Within PBE, the ordered W0.25Mo0.75(0001) surface in R-3m (3.7 Å thick film) is found to have a density of states within about 0.2 eV of the Fermi level of 1.454 states/eV per atom.
Neutral H in an interstitial position (H_i) in willemite-II Si3N4 in I-43d (28-atom simulation cell) was studied in PBE, where its theoretical widest gap near the Fermi level equals 4.034 eV and its theoretical gap between filled and empty levels equals 0.000 eV. In experiments on undoped Si3N4 (amorphous), the band gap is 5.0 eV (298 K).
Within PBEsol, the hexagonal VSi2(0001) surface (6.3 Å thick film) is found to have a mean distance to the nearest neighbour of 2.473 Å, a distance between the film's outermost nuclei of 4.327 Å and a shortest distance between two atoms of 2.425 Å.
Within MACE-MPA-0 (machine-learned potential), ZrTa7C8 in P2/m is found to have a bulk modulus of 370 GPa.
Within r2SCAN, the PdSeS(001) surface in P21/c (5.6 Å thick film) (remark: doubtful: it includes the strain energy of another functional's geometry) is found to have a surface energy of 0.7 J/m².
Within PBEsol, the alpha-LiFeO2-type LiInO2(001) surface (9.5 Å thick film) (remark: doubtful: it includes the strain energy of another functional's geometry) is found to have a surface energy of 1.0 J/m².
ordered TaW0.5Mo0.5S4 in Cm was studied in LDA (remark: doubtful: it includes the strain energy of another functional's geometry), where its energy of mixing from W3MoS8 and Ta3MoS8 in the Cm structure equals 2.182 meV/atom.
A thin (110)-oriented layer of InAs (approximately 9 Å thick) was studied in PBE+D3(BJ), where its theoretical band gap equals 0.9 eV.
The neutral H vacancy (V_H) (site 2 of 2) in Mg3H4O5 in P-3m1 (supercell size: 48 atoms, reference: pure elements) was studied in PBEsol+D3 (remark: doubtful: it includes the strain energy of another functional's geometry), where its defect formation energy equals 3.2 eV.
Within LDA, the rock-salt ZrC(001) surface (14.0 Å thick film) (remark: doubtful: it includes the strain energy of another functional's geometry) is found to have a surface energy of 2.0 J/m². In the lab, ZrC (Fm-3m) shows a mean surface energy of 0.9 J/m².
The (100) surface of Cu2Sb-type MnAlGe in P4/nmm (9.6 Å film) was studied in PBE (remark: doubtful: it includes the strain energy of another functional's geometry), where its surface energy equals 1.4 J/m².
A neutral Hf-on-Si antisite (site 2 of 2) in HfZrSi2O8 in I-4 (24-atom cell) was studied in HSE06, where its theoretical widest gap near the Fermi level equals 6.157 eV and its theoretical gap between filled and empty levels equals 6.157 eV.
Within CHGNet 0.3.0 (machine-learned potential), Mo4GaS8 in F-43m is found to have a volume of 18 Å³ per atom. When Mo4GaS8 (F-43m) is measured, the volume is 17.77 Å³/atom (diffraction).
The (11-20) surface of InAlPAs in R3m (8.2 Å film) was studied in revPBE, where its electron affinity equals 3.8 eV.
The (11-20) surface of GaAlN2 in P3m1 (7.9 Å film) was studied in HSE06@PBE, where its theoretical smallest direct gap equals 3.288 eV.
Within PBEsol, MnInV2O8 in C2/m is found to have a net moment of 0.3 μB per atom.